Computed values

When vacancy-ordered double perovskite Rb2TeCl6 (Fm-3m) is calculated with PBE0@PBE, the calculated direct band gap is 4.343 eV.

We ran optB88-vdW on SrZrN2 (P4/nmm) (at 20 GPa) and found that its calculated direct band gap is 1.176 eV.

When In2GeHfO7 (Cm) (+3% biaxial strain in the (001) plane) is calculated with HSE06@PBE, the calculated direct band gap is 3.943 eV.

When zincblende ScN is calculated with HSE06, the calculated direct band gap is 3.626 eV. Experiment gives ScN (rock-salt, Fm-3m) a smallest direct gap of 2.1 eV.

We ran PBE0@PBE on the gallium aluminum oxide GaAlO3 (Cm) (-2.4% biaxial strain in the (100) plane) and found that its calculated direct band gap is 6.056 eV. When GaAlO3 (alloy, R-3c) is measured, the band gap is 6.45 eV (film, XPS energy-loss onset).

We ran PBE+D3(BJ) on a sheet of BiSb3S6 and found that its calculated direct band gap is 1.097 eV.

When the calcium hafnium titanium oxide Ca3HfTi2O9 (P-3m1) is calculated with WC, the calculated direct band gap is 2.488 eV.

When ZnSiO3 (Cm) is calculated with revPBE+D3(BJ), the calculated direct band gap is 1.000 eV.

When the lithium indium telluride LiInTe2 (R3m) (-1% biaxial strain in the (0001) plane) is calculated with PBE, the calculated direct band gap is 0.156 eV. Experimentally, unstrained LiInTe2 (chalcopyrite, I-42d) has a band gap of 1.46 eV.

When B2NP (P3m1) is calculated with PBE, the calculated direct band gap is 0.920 eV.

When the tantalum oxide Ta2O5 (Pmm2) (at 20 GPa) is calculated with GLLB-SC, the calculated direct band gap is 4.967 eV. When Ta2O5 (Amm2) at ambient pressure is measured, the band gap is 4.0 eV (powder, diffuse reflectance).

We ran HSE06 on the rubidium lead cadmium iodide Rb2PbCdI6 (P4/mmm) and found that its calculated direct band gap is 2.167 eV.

We ran rev-vdW-DF2 on CdSMoO6 (P-421m) and found that its calculated direct band gap is 2.583 eV.

When BC8 C (+2.4% biaxial strain in the (110) plane) is calculated with rSCAN, the calculated direct band gap is 2.741 eV. In the lab, unstrained C (diamond, Fd-3m) shows a smallest direct gap of 7.4 eV (single crystal, 300 K, type IIa, optical).

When ordered In0.5Ga0.5Te (I222) (-4.5% biaxial strain in the (001) plane) is calculated with PBE (remark: doubtful: the gap is so narrow that the bands may be crossed or inverted), the calculated direct band gap is 0.041 eV.

We ran PBE on the yttrium tantalum oxide YTaO4 (P21) and found that its calculated direct band gap is 3.400 eV. When YTaO4 (C2/c) is measured, the band gap is 5.0 eV (transmittance).

We ran HSE06@PBE on the calcium aluminum nitride Ca3Al2N4 (C2/c) (+2% uniaxial strain along [001]) and found that its calculated direct band gap is 4.078 eV.

We ran PBEsol on Cs2SiCl3I3 (R3m) (on the lattice of Cs2GeCl3I3) and found that its calculated direct band gap is 1.088 eV.

When SiO2 (C2/c) is calculated with HSE06, the calculated direct band gap is 7.336 eV. In experiments on SiO2 (P42/mnm), the optical gap is 8.75 eV (single crystal, 290 K, optical absorption threshold).

When the niobium fluoride NbF5 (I4/m) is calculated with GW (G₀W₀@PBEsol), the calculated direct band gap is 8.117 eV.

When GeTiO4 (Cmmm) is calculated with PBE0, the calculated direct band gap is 3.510 eV.

We ran r2SCAN on HfSn2SiO8 (Pmmm) and found that its calculated direct band gap is 2.376 eV.

We ran rev-vdW-DF2 on ordered GeS0.375Se0.5Te0.125 (Pm) (+1.5% shear strain between [001] and [010]) and found that its calculated direct band gap is 0.708 eV.

We ran SCAN on BaHfSi3O9 (P-6c2) and found that its calculated direct band gap is 5.451 eV.